PET-OMat-S+D3(BJ) (machine-learned potential) gives a nanosheet of TaIrS4 (Pmn2_1) (2-layer slab) a cleaving energy of 0.49 J/m2. r2SCAN gives ordered Zn0.25Cd0.75O (Pm-3m) a formation enthalpy of -1.25 eV per atom. r2SCAN+D3(BJ) gives a nanosheet of La2GeBr2 (R-3m) (2-layer slab) a conduction band minimum below the vacuum level of 4.23 eV. PBEsol gives C substituting for N in ScGa2AlN4 (P-42m) (12.5% C) a total magnetization of the cell of 1 Bohr magnetons and a maximum local spin moment of 0.346 Bohr magnetons. PW91 predicts that the α-Co(0001) surface (t_film = 10.1 Å) has a density of states N(E) averaged over approximately EF ± 0.2 eV of 1.001 states/eV per atom, a spin polarisation near the Fermi level of -68.38 % and a maximum local spin moment of 1.664 Bohr magnetons. vdW-DF-cx predicts that SnGeO4 (P21/c) has a volume per atom of 10.3 Å³/atom. PBEsol gives Ta5NbC6 (Pmmm) a formation enthalpy of -0.67 eV per atom. LDA gives chalcopyrite AgInS2 (I-42d) a volume per atom of 23.5 Å³/atom. Experimentally, it has a volume of 24.16 Å³/atom (diffraction). LDA predicts that Hf5WMo2N8 (Pm) has a volume per atom of 10.7 Å³/atom. PBEsol gives a neutral Sb vacancy defect (site 2 of 3) in ordered Cu2Sb0.75As0.25 (P4mm) (24-atom cell, chemical potentials of the pure elements) a formation energy E_f of 1.75 eV. PBE gives a (110) film of TaNbTc2 (about 9 Å thick, with Ti for the outermost Ta) a density of states N(E) averaged over approximately EF ± 0.2 eV of 0.862 states/eV per atom. WC predicts that the (110) surface of CoAu (P4/mmm) (9.8 Å film) has a net spin moment of 0.92 μB per atom.